We ran PBEsol on intermetallic CuNi$_3$Al$_4$ in Cmmm and found that its DOS near E$_F$ (about ±0.2 eV) is 0.319 states/eV per atom, its Hill shear modulus is 77.07 GPa, its Hill-averaged Young's modulus is 199.8 GPa, its polycrystalline Poisson's ratio ν (Hill average) is 0.296, its v$_L$ (polycrystal) is 6.646 km/s and its S-wave velocity of the polycrystalline material is 3.577 km/s.

We ran rVV10 on the zirconium selenide ZrSe$_3$ in P2$_1$/m (-2% [010] uniaxial strain) and found that its atomic volume is 24.5 Å^3/atom. In experiments on unstrained ZrSe3 (P21/m), the volume is 23.89 Å³/atom (diffraction).